Ba$_{2}$AlNbO$_{6}$ (barium aluminum niobate) in Fm$\bar{3}$m, on the lattice of Ba2AlBiO6; hybrid DFT (HSE06); computed E$_{g}$ (direct) 4.503 eV
Ga2Al3N5 in I4/mmm; PBE0; computed E$_{g}$ (direct) 5.028 eV; vs experiment: Ga2Al3N5 (alloy, P63mc): band gap = 5.0 eV (film, 10 K, band-edge photoluminescence peak)